Calculated properties

Q: What does GGA-PBEsol give for calcium metastannate (R-3)?
A: The G_H is 56.77 GPa, the E_VRH is 147.2 GPa, the c11 is 226.8 GPa, the c12 is 108.7 GPa, the c13 is 69.49 GPa and the c33 is 163.9 GPa.
Measurements on CaSnO3 (Pnma) find a shear modulus of 89.3 GPa (powder, ultrasonic interferometry).

Task: estimate the PBE+D3 result for gallium(III) antimonide-I.
Answer: G_H 27.87 GPa, E_VRH 70.07 GPa, c11 75.81 GPa, c12 34.20 GPa, c44 33.89 GPa and Poisson's ratio (Voigt–Reuss–Hill average) 0.257
In the lab, it shows a shear modulus of 34 GPa (polycrystal, 298 K), a Young's modulus of 76 GPa (sphalerite), a C11 of 88.5 GPa (cubic, 298 K), a C12 of 40.27 GPa, a C44 of 43.4 GPa and a Poisson's ratio of 0.3 (sphalerite).

Task: estimate the PET-OMat-S (machine-learned potential) result for C8 Ge3 Si4 Sn1 (R3m).
Answer: G_H 144.8 GPa, E_VRH 340.3 GPa, c11 391.1 GPa, c12 77.73 GPa, c13 52.63 GPa and c33 420.9 GPa

Q: What does SevenNet-l3i5 (machine-learned potential) give for Hf2 Ni1 Pt5 Si8 (Pm)?
A: The G_H is 17.95 GPa, the E_VRH is 51.90 GPa, the Poisson's ratio (Voigt–Reuss–Hill average) is 0.446, the polycrystalline P-wave velocity is 4.159 km s⁻¹, the transverse sound velocity v_t of the polycrystalline aggregate is 1.302 km s⁻¹ and the θ_D^el is 175.8 K.